Computed values

LuCuO2 (R-3m, No. 166), pressure: 1.5 GPa; PBEsol; volume: 14.2 Å³ per atom
SnPbGe2Se4 (Pm, No. 6), (001) plane strained biaxially by +0.75%; LDA; volume: 24.3 Å³ per atom
CuAlTi2O6 (R3, No. 146), (0001) plane strained biaxially by -0.75%; r²SCAN; volume: 9.7 Å³ per atom
CsCl-type InRh (Pm-3m, No. 221); AM05; volume: 16.2 Å³ per atom; vs observed: volume = 16.32 Å³/atom (diffraction)
RhNi2Cu2Al5 (Cm, No. 8); PBEsol; volume: 13.5 Å³ per atom
CaMgSi (Pnma, No. 62), (001) plane strained biaxially by -0.75%; PET-MAD-S 1.6 (machine-learned potential); volume: 22.6 Å³ per atom; vs observed: unstrained CaMgSi (Pnma): volume = 22.93 Å³/atom (296 K, diffraction)
Ta8C3N5 (Pmmm, No. 47), Pmmm ordered phase, 54% dissimilar pairs; MACE-MPA-0 (machine-learned potential); volume: 11.0 Å³ per atom
RuNiAl2 (P4/mmm, No. 123), under uniaxial strain of -0.8% in the [001] direction; r²SCAN; volume: 12.5 Å³ per atom
TaPtTe4 (C2/m, No. 12); PBE+D3(BJ); volume: 26.1 Å³ per atom
Ge2Si (Fm-3m, No. 225); SevenNet-l3i5 (machine-learned potential); volume: 19.7 Å³ per atom
AlMoN2 (R-3m, No. 166); PET-OMAD-S (machine-learned potential); volume: 9.0 Å³ per atom
Sn2GeSi3N8 (Pm); MACE-MPA-0 (machine-learned potential); volume: 12.8 Å³ per atom
SnHfSi2O8 (Pm, No. 6), Pm ordered phase, 44% dissimilar pairs; MACE-MPA-0 (machine-learned potential); volume: 10.2 Å³ per atom
C15 ZrV2, (001) plane strained biaxially by -2.4%; LDA; volume: 15.3 Å³ per atom; vs observed: unstrained ZrV2 (Fd-3m): volume = 17.23 Å³/atom (diffraction)
Hf4S7Se (P3m1, No. 156), (0001) plane strained biaxially by -0.75%; PBE+D3(BJ); volume: 21.8 Å³ per atom
LiLaTi2O6 (I-42m, No. 121); PET-OMat-S (machine-learned potential); volume: 11.5 Å³ per atom
RhCo2 (C2/m); PBEsol; volume: 11.6 Å³ per atom
Ge2SbGaTe5 (P3m1, No. 156), (0001) plane strained biaxially by +2%; vdW-DF-C09; volume: 28.8 Å³ per atom
In2Al3PSb4 (R3m); PET-OMat-S (machine-learned potential); volume: 30.6 Å³ per atom
33R-SiC (R3m, No. 160), under uniaxial strain of -1.6% in the [0001] direction; r²SCAN; volume: 10.2 Å³ per atom; vs observed: unstrained SiC (P3m1): volume = 10.35 Å³/atom (diffraction)
Fe2P (P-62m, No. 189); PBEsol; volume: 10.7 Å³ per atom; vs observed: volume = 11.42 Å³/atom (85 K, diffraction)
ZrSi5N8 (Pm, No. 6); PBEsol; volume: 11.5 Å³ per atom
HfTiSi2C4 (P3m1), +1.5% biaxial strain in the (0001) plane; vdW-DF-cx; volume: 12.6 Å³ per atom
MgSn2Cd2S5 (Imm2); PBEsol; volume: 20.9 Å³ per atom